| formula | space group | system | theory | remark | volume [Å³/atom] | lab value |
|---|---|---|---|---|---|---|
| sodium strontium scandium fluoride (NaSrScF₆) | P312, No. 149 | - | PBEsol | - | 15.4 | - |
| Ca₃BiBrCl₂ | P4/mmm, No. 123 | - | rVV10 | - | 31.7 | - |
| Mn-Pb compound Mn₃Pb | Pm3̄m, No. 221 | - | HSE06 | not the ground state | 20.3 | - |
| manganese aluminum silicide (MnAl₂Si) | P6₃/mmc, No. 194 | - | PBEsol | - | 13.5 | - |
| Ga₇AlN₅As₃ | P3m1, No. 156 | -1.5% biaxial strain in the (0001) plane | SOGGA | - | 14.5 | - |
| Al₅PBi₂Sb₂ | R3m, No. 160 | -0.8% biaxial strain in the (0001) plane | HISS | - | 27.7 | - |
| chromium oxide (CrO₂) | R3m, No. 160 | - | LDA | - | 8.9 | CrO2 (P42/mnm): volume = 9.50 Å³/atom (diffraction) |
| PbZnSeTe | P3m1, No. 156 | - | r2SCAN | - | 32.8 | - |
| ordered AlTe₀.₅Se₀.₅ | R3m, No. 160 | - | r2SCAN+rVV10 | - | 28.1 | - |
| Lu-Ni-Cu-Zn compound LuNiCuZn | R3m, No. 160 | - | HSE06 | - | 16.5 | - |
| strontium calcium scandium oxide (SrCaSc₄O₈) | F4̄3m, No. 216 | +1.5% biaxial strain in the (110) plane | rigid-ion Morse (force field) | - | 14.2 | - |
| rubidium mercury fluoride (RbHgF) | P4/nmm, No. 129 | - | r2SCAN | - | 26.6 | - |
| strontium calcium zirconium oxide (SrCaZr₂O₆) | Imm2, No. 44 | - | LDA | - | 13.0 | - |
| barium calcium cadmium telluride (BaCaCdTe₃) | Cmcm, No. 63 | - | r2SCAN | - | 35.1 | - |
| scandium indium nitride (Sc₂InN₃) | I4/mmm, No. 139 | - | PET-OMat-S+D3(BJ) (machine-learned potential) | - | 11.7 | - |
| lutetium yttrium oxide (Lu₅YO₉) | P3m1, No. 156 | - | r2SCAN+rVV10 | - | 12.7 | - |
| GaAl4N5 | I-4 | - | LDA | - | 10.4 | - |
| ordered ZnS₀.₇₅Se₀.₂₅ | P4̄m2, No. 115 | at 8 GPa | CHGNet 0.3.0 (machine-learned potential) | - | 19.2 | - |
| Nb3CrMo4 | P4/mmm | - | r2SCAN | - | 15.9 | - |
| Cd-Pd-Au compound CdPdAu₆ | I4/mmm, No. 139 | at 4 GPa | r2SCAN | - | 17.0 | - |
| NbTaAl2 | Cmmm | - | PBEsol | - | 16.4 | - |
| HfZrCN | I4₁md, No. 109 | - | HSE06 | - | 12.2 | - |
| CsSbS₂ | R3m, No. 160 | - | r2SCAN | - | 29.4 | CsSbS2 (P21/c): volume = 32.64 Å³/atom (diffraction) |
| Gd₆Ga₂CO | Fm3̄m, No. 225 | - | HSE06 | - | 22.8 | - |